Simulation summary

YFeGe₂ [Cmcm] by HSE06 → computed band gap 0.00 eV
Sr6In2O [Fm-3m], +1% uniaxial strain along [111] by HSE06 → computed band gap 0.00 eV
TlHgNO₃Cl₂ [P6₃/mmc] by CAM-B3LYP → computed band gap 7.51 eV
V₃Pt [Pm3̄m] by LDA → computed band gap 0.00 eV [lab value: V3Pt (A15, Pm-3n): band gap 0 eV (a metal, no gap)]
IrIn₂ [Fddd], ε_[100] = -2.25%, uniaxial by BEEF-vdW → computed band gap 0.00 eV
Ag₂B [P6₃/mmc] by LDA → computed band gap 0.00 eV
LaTeO [Cmce], +1% (001) biaxial strain by r2SCAN → computed band gap 0.00 eV
ordered In₂SSe₀.₅Te₁.₅ [Imm2] by r2SCAN → computed band gap 0.00 eV
C₆H₈N₂O₂Te [P2₁/c] by r²SCAN+D3(BJ) → computed band gap 1.86 eV
Sn₂Pt₃S₅Se₅ [P3m1], pressurized to 2 GPa by HSE06+D3(BJ) → computed band gap 0.46 eV
LaFCl₂ [R3m], uniaxially strained by +1.5% along [11̄00], zero transverse strain by HSE06+D3 (remark: doubtful: two programs disagree under rev-vdW-DF2) → computed band gap 5.97 eV
Rb₂AgNiF₆ [Fm3̄m] by r2SCAN → computed band gap 0.00 eV
TaNbVN₃ [P3m1], +1.5% biaxial (0001) strain at constant perpendicular cell length by r2SCAN → computed band gap 0.00 eV
Ca₃Mg [Cmcm] by MS-B86bl → computed band gap 0.00 eV
Li₂LaSbTe₃S [Pm] by HSE06 → computed band gap 1.39 eV
Hf₄NbC₄ [I4/m], -1% (001) biaxial strain by PBEsol → computed band gap 0.00 eV
β-BiNbO₄, +1% biaxial (010) strain at constant perpendicular cell length by PBEsol → computed band gap 2.69 eV [lab value: BiNbO4 (P-1): optical gap 3.36 eV (at an unstated temperature, by diffuse reflectance, on a polycrystal)]
C10H12Cl2AgN4O2 [P-1] by r²SCAN+D3(BJ)-ATM → computed band gap 0.00 eV
SrAu4Sb4 [I4/m] by GAM → computed band gap 0.00 eV
Ba₂LuBiO₆ [R3̄] by SCAN → computed band gap 2.11 eV
ordered Ag₂Sn₀.₅Si₀.₅S₃ [Cm], strained +3% in shear between [100] and [010] by HISS → computed band gap 1.50 eV
CrN [P6₃/mmc] by rSCAN → computed band gap 0.00 eV
NaHSe [P21/m] by PBE0 → computed band gap 4.20 eV
RuPtCuAl [F4̄3m] by WC → computed band gap 0.00 eV